* Ba$_2$SrTi$_3$O$_9$ (space group Cm): rigid-ion Morse (force field) (remark: doubtful; without LO-TO splitting) highest zone-center phonon frequency 760 cm⁻¹
* beta-tridymite SiO$_2$: GGA-PBEsol (remark: without LO-TO splitting) highest zone-center phonon frequency 1245 cm⁻¹ [measured: SiO2 (rutile (stishovite), P42/mnm): highest zone-centre phonon = 967 cm⁻¹ (Raman scattering)]
* cubic BaTiO$_3$ (space group Pm-3m), (110) in-plane biaxial strain of +2.4%: GGA-PBE computed smallest direct gap 1.708 eV [measured: unstrained BaTiO3 (Pm-3m): band gap = 3.41 eV (thermal gap from high-temperature equilibrium conductivity (above 600 C), conductivity minimum vs PO2)]
* B4 MgO, uniaxial strain ∥ [0001]: +1.6%: GGA-PBE energy relative to the unstrained cell 0.665 meV/atom, uniaxial stress, positive in tension 1.185 GPa
* Hg$_4$MgSeTe$_4$ (space group I-4): r²SCAN volume 33.9 Å³ per atom
* In3GaP4 (space group P3m1): DFT-LDA computed band gap 0.31 eV [measured: In0.75Ga0.25P (P63mc): band gap = 1.6 eV (nanostructure, 10 K, photoluminescence assigned to band-to-band emission)]
* Ga$_6$SeS$_5$ (space group Cm), (100) in-plane biaxial strain of +1%: PBE+D3(BJ) volume 22.5 Å³ per atom
* Au$_2$BaSnO$_4$ (space group P-3m1), constrained to the Au$_2$PbSnO$_4$ lattice: GGA-PBE (remark: doubtful) density of states within about 0.2 eV of the Fermi level 0.652 states/eV per atom
* Mg$_4$ZrN$_4$ (space group P-43m), +1.5% biaxial strain parallel to (001), zero out-of-plane strain: rVV10 hole mass (harmonic mean over directions) 1.250 m_e
* SrSnBr$_4$ (space group P4/nmm), at 3 gigapascals: rVV10 mean electron effective mass 0.46 electron masses
* BeZnSe$_2$ (space group P3m1): LAK (remark: doubtful: it includes the strain energy of another functional's geometry) formation energy -0.82 eV per atom
* TaNbN2 (space group C2): GGA-PBEsol (remark: doubtful) mean electron effective mass 0.45 electron masses
* IrCoCu4Al6 (space group P2/m, no. 10): GGA-PBEsol mean distance from the Ir site to its 12 nearest neighbours 2.640 Å
* KBaInP$_2$ (space group P-4m2): DFT-LDA (remark: doubtful) density of states within about 0.2 eV of the Fermi level 0.168 states/eV per atom
* CuPt-ordered Ga2PAs (space group R3m), +2.4% uniaxial strain along [0001]: GGA-PBE mean transverse strain -0.379 %
* HgCdSeTe (space group Pmm2), on the lattice of HgZnSeTe: PBE+D3(BJ) lowest optical phonon at the zone centre (negative if imaginary) -38.72 cm⁻¹
* ZnHgSSe (space group Pmm2), (001) in-plane biaxial strain of -1.5%: SCAN energy relative to the unstrained cell 1.831 meV/atom, mean in-plane stress, positive in tension -0.749 GPa
* GdYPt$_2$Sn$_2$ (space group R3m): LAK (remark: doubtful: it includes the strain energy of another functional's geometry) formation energy -1.01 eV per atom
* Y$_3$LuO$_6$ (space group R3): GGA-PBEsol (remark: doubtful) hole mass (harmonic mean over directions) 2.014 m_e
* GaNO$_4$ (space group I-4): GGA-PBE mean electron effective mass 0.57 electron masses
* tetragonal Cu$_2$S, uniaxial strain ∥ [110]: +0.5%: r²SCAN lattice constant a 4.066 Å, lattice constant c 10.58 Å, density 6.047 g/cm³, mean distance to the nearest neighbour 2.274 Å, shortest distance from Cu to its first shell of neighbours 2.273 Å, longest distance from Cu to its first shell of neighbours 2.733 Å [measured: Cu2S (tetragonal, P41212): density = 5.93 g/cm³ (quenched high-pressure form, specific gravity); unstrained Cu2S (P43212): a = 3.996, c = 11.287 Å (diffraction)]
* KIn$_2$CSb (space group P4mm), (001) in-plane biaxial strain of +1.5%: GGA-PBE computed band gap 0.00 eV
* MgScTe2I (space group I-4m2, no. 119): GGA-PBEsol lowest optical phonon at the zone centre (negative if imaginary) -25.61 cm⁻¹
* rock-salt HfC: GGA-PBEsol (remark: without LO-TO splitting) highest zone-center phonon frequency 455 cm⁻¹